First-principles data

C$_2$HfNZr$_2$ in P$\bar{3}$m1, #164 was studied in OFR2, where its volume per atom equals 12.4 A^3/atom.

AgF$_6$K in R$\bar{3}$m, #166 (at 1.5 gigapascals) was studied in DFT-PBEsol, where its volume per atom equals 14.1 A^3/atom.

Within HSE03+SOC, AgAuPtZn in P4mm, #99 is found to have a volume per atom of 15.9 A^3/atom.

Within DFT-r2SCAN, CrCo2Al in Fm-3m (remark: without LO-TO splitting) is found to have a highest Γ-point phonon frequency of 362 1/cm.

monoclinic Cd6SeSTe4 in C2 was studied in rVV10, where its calculated energy gap equals 0.00 eV.

Within DFT-HSE06, CoPt2Ni in P2/m (+2.4% biaxial strain in the (001) plane, other dimensions held) is found to have a frequency of the lowest Γ-point optical mode (negative values denote imaginary frequencies) of 95.17 1/cm.

Experimentally, unstrained InO3Y (hexagonal, P63cm) has a static permittivity of 10 (298 K, impedance analysis). Within DFT-PBEsol, orthorhombic InO$_3$Y (under +0.75% shear between [001] and [010]) is found to have a static dielectric constant κ of 37.8.

Within G0W0+BSE, NBrCl in P-1 (+0.8% biaxial strain in the (100) plane) is found to have a binding energy of the lowest Q = 0 exciton of 1.868 eV, an excitation energy of the lowest-lying bright excitonic state of 4.215 eV and an index of refraction at 589 nm (excitons included) of 1.926.

MoS$_3$SeW in P3m1, #156 (at 1 gigapascals) was studied in r2SCAN+D3(BJ), where its lattice parameter a equals 3.192 Å, its lattice constant c equals 12.34 Å, its crystallographic density D$_x$ equals 6.936 g/cm3, its mean distance to the closest neighbouring atom equals 2.422 Å, its minimum first-shell coordination distance d$_{min}$ of W equals 2.401 Å and its distance from W to its farthest first-shell neighbor equals 2.516 Å.

Within LAK, NaSc2BiO6 in R3 (remark: doubtful: it includes the strain energy of another functional's geometry) is found to have a ΔH$_f$ of -2.55 eV/atom.

Within DFT-r2SCAN, MgHgZn2S4 in R3m (remark: without LO-TO splitting) is found to have a highest Γ-point phonon frequency of 383 1/cm.

Within DFT-HSE06, TiS in P-6m2 is found to have a frequency of the lowest Γ-point optical mode (negative values denote imaginary frequencies) of 340.0 1/cm.

Within PET-OMAD-S (machine-learned potential), MgPb3SnSe5 in R3m is found to have a C$_{44}$ of 39.81 GPa, an isotropic Poisson ratio (VRH) of 0.291, a speed of sound (longitudinal, polycrystalline) of 3.390 km s⁻¹, a polycrystalline transverse sound velocity of 1.841 km s⁻¹ and a θ$_D$ from elastic constants of 205.5 K.

Measurements on TbCo2Si2 (I4/mmm) find a volume of 14.82 Å³/atom (diffraction). Within DFT-PBEsol, TbCo2Si2 in I4/mmm is found to have a volume per atom of 14.1 A^3/atom.

Within WC, Ca$_4$O$_{12}$PbZr$_3$ in Im$\bar{3}$m, #229 is found to have a ΔH$_f$ of -2.80 eV/atom.

Ba$_3$O$_2$P$_2$Se$_6$ in P$\bar{3}$m1, #164 (-1.5% equibiaxial strain in (0001)) was studied in DFT-r2SCAN, where its volume per atom equals 27.5 A^3/atom.

Within DFT-r2SCAN, CSn$_9$ in R3m, #160 is found to have a crystallographic density D$_x$ of 5.684 g/cm3, a mean distance to the closest neighbouring atom of 2.652 Å, a lattice parameter a of 4.455 Å, a lattice constant c of 55.10 Å and an average distance from the Sn site to its first coordination shell of 2.765 Å.

As$_2$Ga$_5$N$_6$Sb$_3$ in P3m1, #156 (fixed Ga$_5$Al$_3$N$_6$As$_2$ cell) was studied in DFT-r2SCAN, where its DOS within ~0.4 eV of E$_F$ equals 0.164 states/eV per atom.

Within vdW-DF3-opt1, SiC in P42/mnm (-2% uniaxial strain along [100]) is found to have a strain energy of 4.282 meV per atom and an applied uniaxial stress (σ > 0 for tension) of -6.072 GPa.

MgZnO2 in P4/mmm (-0.5% uniaxial strain along [110]) was studied in PET-OMAD-S (machine-learned potential), where its volume per atom equals 9.5 A^3/atom.

Within SOGGA, AlPd$_3$Zn$_2$ in Cmmm, #65 is found to have a volume per atom of 13.7 A^3/atom.

Within DFT-HSE06, FeGa$_{12}$Ru$_3$ in Amm2, #38 (+2.4% equibiaxial strain in (001)) is found to have a distance from Ru to its farthest first-shell neighbor of 2.940 Å and an ε$_⊥$ (normal to the (001) plane) of -1.280 %.

SrMo2SiGeC in P4mm was studied in DFT-PBEsol, where its volume per atom equals 16.5 A^3/atom.

AgCuSe$_4$SiZn in I$\bar{4}$, #82 was studied in DFT (LDA), where its frequency of the lowest Γ-point optical mode (negative values denote imaginary frequencies) equals 46.65 1/cm.

Kr in Pm$\bar{3}$n, #223 was studied in rVV10, where its volume per atom equals 44.6 A^3/atom.

Cl$_4$GaO$_4$Tl$_3$ in Fmm2, #42 was studied in r2SCAN+D4, where its volume per atom equals 19.9 A^3/atom.

Within DFT-PBEsol, half-Heusler MgAuSn in F-43m is found to have a ΔH$_f$ of -0.48 eV/atom.

ordered K$_{0.5}$Na$_{1.5}$Te in P$\bar{4}$m2, #115 was studied in DFT-r2SCAN, where its volume per atom equals 35.6 A^3/atom.

Within DFT-PBEsol, ordered In$_{0.75}$Ga$_{0.25}$P in P$\bar{4}$3m, #215 is found to have a frequency of the lowest Γ-point optical mode (negative values denote imaginary frequencies) of 65.12 1/cm, a κ$_l$,avg (300 K) of 44.92 W/(m·K) and a κ$_l$,avg (300 K, no isotope scattering) of 45.67 W/(m·K).

CaSn$_2$ in P$\bar{3}$m1, #164 (+4.5% strain along [11$\bar{2}$0], no Poisson relaxation) was studied in DFT-r2SCAN, where its applied uniaxial stress (σ > 0 for tension) equals 2.840 GPa.

ordered AlAs$_{0.75}$Sb$_{0.25}$ in P3m1, #156 (fixed Ga$_4$As$_3$Sb cell) was studied in DFT-r2SCAN, where its mean distance to the closest neighbouring atom equals 2.481 Å and its average distance from the Al site to its 4 nearest neighbors equals 2.509 Å.

Within DFT (LDA), PdS$_2$SeSn in C2/m, #12 (remark: doubtful: it includes the strain energy of another functional's geometry) is found to have a ΔH$_f$ of -0.37 eV/atom.